Ni2InGaO5 (C2/m) by r²SCAN+U (remark: the magnetic order is undecided) → max. atomic moment 1.70 μ_B, saturation magnetic polarisation J_s 0.24 T, energy by which FM order is favored over the best competing order -39.4 meV per magnetic atom
FeCoAl4 (P4/mmm) by PBEsol (remark: the magnetic order is undecided) → max. atomic moment 0.37 μ_B, saturation magnetic polarisation J_s 0.05 T, magnitude of the spin polarisation P at the Fermi energy 71 %, energy by which FM order is favored over the best competing order 0.0 meV per magnetic atom
HgGeMoBr6 (P-1) by r²SCAN+rVV10 → max. atomic moment 1.92 μ_B, saturation magnetic polarisation J_s 0.00 T, energy by which FM order is favored over the best competing order -128 meV per magnetic atom
Cu2SnO5 (C2/c) by r²SCAN+rVV10 → max. atomic moment 0.89 μ_B, saturation magnetic polarisation J_s 0.00 T
BaFe4O7 (P-31c) by r²SCAN+U → max. atomic moment 3.95 μ_B, saturation magnetic polarisation J_s 0.00 T, energy by which FM order is favored over the best competing order -280.4 meV per magnetic atom
SrLa2MnAl2O9 (I4/mmm) by HSE06 → max. atomic moment 2.51 μ_B, energy by which FM order is favored over the best competing order -54 meV per magnetic atom
Nb2MnCoSi2 (Pmc21) by r²SCAN → max. atomic moment 2.91 μ_B, saturation magnetic polarisation J_s 0.00 T, magnitude of the spin polarisation P at the Fermi energy 0.00 %, energy by which FM order is favored over the best competing order -32 meV per magnetic atom
Cu2FeF6 (P21/c) by r²SCAN+U → max. atomic moment 3.48 μ_B, saturation magnetic polarisation J_s 0.00 T, energy by which FM order is favored over the best competing order -13 meV per magnetic atom
Ti3Co8ZnSi4 (Pm-3m) by r²SCAN → max. atomic moment 0.95 μ_B, saturation magnetic polarisation J_s 0.38 T, magnitude of the spin polarisation P at the Fermi energy 100 %, energy by which FM order is favored over the best competing order 16 meV per magnetic atom
Y2TiO5(O2) (P21/m) by r²SCAN+rVV10 (remark: the magnetic order is undecided) → max. atomic moment 0.60 μ_B, saturation magnetic polarisation J_s 0.08 T, energy by which FM order is favored over the best competing order -4 meV per magnetic atom
Li2FeO3 (C2/m) by r²SCANh → max. atomic moment 3.11 μ_B, saturation magnetic polarisation J_s 0.00 T, energy by which FM order is favored over the best competing order -70 meV per magnetic atom
CuTiO2 (P-1) by r²SCAN+U (remark: the magnetic order is undecided) → max. atomic moment 0.59 μ_B, saturation magnetic polarisation J_s 0.06 T, magnitude of the spin polarisation P at the Fermi energy 15 %, energy by which FM order is favored over the best competing order 0.0 meV per magnetic atom
YMn3O5 (R-3m) by r²SCAN → max. atomic moment 3.93 μ_B, saturation magnetic polarisation J_s 0.00 T
full-Heusler ScCo2Sn by r²SCAN → max. atomic moment 1.31 μ_B, saturation magnetic polarisation J_s 0.00 T, magnitude of the spin polarisation P at the Fermi energy 0.00 %, energy by which FM order is favored over the best competing order -57.5 meV per magnetic atom [experimental value: ordered moment 0.55 μB (for Co, magnetization at 5 K), saturation moment per atom 0.255 μB (at 4.2 or 5 K)]
RhVS4 (P21/c) by r²SCAN+rVV10 → max. atomic moment 1.42 μ_B, saturation magnetic polarisation J_s 0.00 T, magnitude of the spin polarisation P at the Fermi energy 0.00 %, energy by which FM order is favored over the best competing order -27 meV per magnetic atom
HfMnZn2 (P63mc) by r²SCAN → max. atomic moment 3.98 μ_B, saturation magnetic polarisation J_s 0.00 T, magnitude of the spin polarisation P at the Fermi energy 0.00 %, energy by which FM order is favored over the best competing order -40 meV per magnetic atom
VMn7C2 (P4/mmm) by r²SCAN → max. atomic moment 4.31 μ_B, saturation magnetic polarisation J_s 0.82 T, magnitude of the spin polarisation P at the Fermi energy 2 %
TiNb2O4 (P-1) by r²SCAN+U → max. atomic moment 0.56 μ_B, saturation magnetic polarisation J_s 0.07 T
MnFe2O4 (R-3m) by r²SCAN+U+rVV10 → max. atomic moment 4.09 μ_B, saturation magnetic polarisation J_s 0.00 T, energy by which FM order is favored over the best competing order -216.6 meV per magnetic atom [experimental value: MnFe2O4 (Fd-3m): saturation magnetisation 0.52 T (298 K); MnFe2O4 (spinel, Fd-3m): ordered moment 4.6 μB (for Mn, 4.2 K, tetrahedral A site, neutron diffraction)]
Co2PdZn2 (I4/mmm) by PBEsol → max. atomic moment 1.44 μ_B, saturation magnetic polarisation J_s 0.00 T, magnitude of the spin polarisation P at the Fermi energy 0.00 %, energy by which FM order is favored over the best competing order -11 meV per magnetic atom
Cu2SiO4 (P2/c) by r²SCAN → max. atomic moment 0.61 μ_B, saturation magnetic polarisation J_s 0.00 T, energy by which FM order is favored over the best competing order -28.3 meV per magnetic atom
Y2Sc2ZrP3 (Imm2) by r²SCAN+rVV10 → max. atomic moment 0.55 μ_B, saturation magnetic polarisation J_s 0.00 T, magnitude of the spin polarisation P at the Fermi energy 0.00 %
Ca4NiO5 (Pmma) by r²SCAN+U (remark: the magnetic order is undecided) → max. atomic moment 1.70 μ_B, saturation magnetic polarisation J_s 0.00 T, energy by which FM order is favored over the best competing order -7 meV per magnetic atom
Cr(BF4)F2 (R3m) by r²SCAN+U (remark: the magnetic order is undecided) → max. atomic moment 2.40 μ_B, saturation magnetic polarisation J_s 0.11 T, energy by which FM order is favored over the best competing order -5 meV per magnetic atom
NiSb3O6 (P2/c) by r²SCAN+U+rVV10 → max. atomic moment 1.66 μ_B, saturation magnetic polarisation J_s 0.00 T, energy by which FM order is favored over the best competing order -22 meV per magnetic atom
Co2N (Pn-3m) by r²SCAN → max. atomic moment 1.68 μ_B, saturation magnetic polarisation J_s 0.00 T, magnitude of the spin polarisation P at the Fermi energy 0.00 %, energy by which FM order is favored over the best competing order -58 meV per magnetic atom
MnRhZrO5 (R3m) by r²SCAN+U (remark: the magnetic order is undecided) → max. atomic moment 3.62 μ_B, saturation magnetic polarisation J_s 0.50 T, magnitude of the spin polarisation P at the Fermi energy 27 %, energy by which FM order is favored over the best competing order -4 meV per magnetic atom
Cr3Mn3In2 (P4/mmm) by r²SCAN → max. atomic moment 3.87 μ_B, saturation magnetic polarisation J_s 0.03 T, magnitude of the spin polarisation P at the Fermi energy 42 %
Ca2Fe3RuSi4 (P1) by r²SCAN → max. atomic moment 2.43 μ_B, saturation magnetic polarisation J_s 0.00 T, magnitude of the spin polarisation P at the Fermi energy 0.00 %
MnCo3NiAl4 (Cmmm) by r²SCAN → max. atomic moment 3.44 μ_B, saturation magnetic polarisation J_s 0.00 T, magnitude of the spin polarisation P at the Fermi energy 0.00 %, energy by which FM order is favored over the best competing order -54 meV per magnetic atom
EuPtTiTe5 (Pm) by r²SCAN (remark: the magnetic order is undecided) → max. atomic moment 6.76 μ_B, saturation magnetic polarisation J_s 0.34 T, magnitude of the spin polarisation P at the Fermi energy 90 %, energy by which FM order is favored over the best competing order 1 meV per magnetic atom
Nd2PdPb (Pnma) by r²SCAN (remark: 4f moments left out; the magnetic order is undecided) → max. atomic moment 0.07 μ_B, saturation magnetic polarisation J_s 0.04 T, magnitude of the spin polarisation P at the Fermi energy 32 %, energy by which FM order is favored over the best competing order 3 meV per magnetic atom